Computed values

According to r2SCAN, ordered Ge0.125Si0.875 (space group P-4m2) has a calculated lowest direct band-gap energy E_dir of 0.868 eV. According to rVV10, Mg2Pd6B (space group Fm-3m) has a calculated energy band gap of 0.00 eV. At the r2SCAN level, NaBrF2 (space group R-3m) (at 5 GPa) shows a hole conductivity effective mass (directional harmonic mean) of 1.010 m_e. According to HSE06, γ-TaNO (-0.8% biaxial strain in the (100) plane) has an a of 13.11 Å, a cell parameter along the b axis of 3.823 Å, a c-axis length of 6.653 Å, a mass density of 8.790 g/cm³, a ⟨d_NN⟩ of 1.936 Å and a shortest O–X distance (X in the first shell) of 1.899 Å. When TaNO (C2/m) is measured, a = 12.931, b = 3.874, c = 6.698 Å (powder X-ray diffraction, on the paper's own axes). At the r2SCAN+D3(BJ) level, C4H6I2N2Zn (space group Cmcm) (at 2 GPa) (remark: without LO-TO splitting) shows a highest optical phonon frequency at Γ of 3182 cm⁻¹. At the r2SCAN level, ZnAl2O4 (space group Cmcm) shows a ΔE_f of -2.78 eV atom⁻¹. In experiments on ZnAl2O4 (Fd-3m), the formation enthalpy is -2071 kJ/mol (298 K). According to LDA, CuO (space group Cmce) (+1% uniaxial strain along [100], other dimensions held) has a density of states N(E) averaged over approximately E_F ± 0.2 eV of 0.760 states/eV per atom. At the PET-OMat-S (machine-learned potential) level, IrNiCu2 (space group C2/m) (-2% biaxial strain in the (100) plane) shows a mean atomic volume of 12.0 Å³/atom.